First-principles data

formula, symmetry, functional, result, measured
Ba2AuAs, Fm-3m, HSE06, calculated energy gap 0.92 eV, -
half-Heusler YNiSb, -, PBEsol, cell volume per atom 20.5 Å³/atom, volume 20.96 Å³/atom (diffraction)